Calculated properties

crystal, symmetry, theory, volume [Å³/atom], experiment
SmBr2F, R3m, r2SCAN+rVV10, 25, -
rhombohedral Sc4PdZnAl2, R-3m, DFT-r2SCAN, 19, -
orthorhombic Mg5TaPt6, Cmmm, DFT-r2SCAN, 16, -
monoclinic Sr3In4Ge2, C2/m, DFT-r2SCAN, 29, -
Hf2ZrInN, P4/mmm, DFT-r2SCAN, 18, -
BaAgGe2, Cmcm, DFT-r2SCAN, 26, -
orthorhombic MgC2O4·2H2O, -, r2SCAN+rVV10, 10, "volume = 10.14 Å³/atom (290 K, diffraction)"
K3Zn4F12, Im-3m, DFT-r2SCAN, 13, -